When a neutral Va_Mg center in Ca3 Mg7 Pt4 (C2/m, #12) is calculated with r²SCAN, the change in total supercell magnetisation on introducing a vacancy is 0.00 μB.

When Bi1 Ca1 O6 Sr1 Y1 (P-1, #2) is calculated with HSE, the calculated E_gap is 3.87 eV.

When O9 Re2 V1 (Cmc2_1, #36) is calculated with r²SCAN+rVV10, the density ρ is 5.29 g/cm^3, the ΔE vs. competing phases is 15 meV atom⁻¹ and the cohesion energy is 5.81 eV/atom.

When TiO (Fm-3m) (no spin) is calculated with r²SCAN, the atomic volume is 9.6 Å³ per atom. Measurements on TiO (Fm-3m) find a volume of 9.11 Å³/atom (diffraction).

When the (010) surface of BaLaSi2 (Cmcm) is calculated with RPBE, the RPBE molecular adsorption energy of N2 is -0.60 eV.

We ran r²SCAN on the (110) surface plane of thortveitite-type Cd2V2O7 (remark: on (110), next to Cd, O and V) and found that its ΔE‡_diss(H2*, r²SCAN) is 0.70 eV, its r2SCAN activation energy for H2 dissociation from the gas phase is 0.588 eV and its energy of the H2 dissociation transition state with the r2SCAN functional is 0.59 eV.

When Br1 F1 Tl1 (P4/mbm, #127) is calculated with HSE06+D3, the calculated direct band gap is 3.17 eV, the calculated band gap with SOC is 2.50 eV, the density ρ is 6.29 g/cm^3 and the ΔE vs. competing phases is 22 meV atom⁻¹.

We ran r²SCAN on zincospiroffite (Zn2Te3O8) and found that its formation enthalpy is -1.28 eV/atom. In the lab, it shows a formation enthalpy of -1722 kJ/mol (powder, 298.15 K, acid-solution calorimetry in 5 N HCl).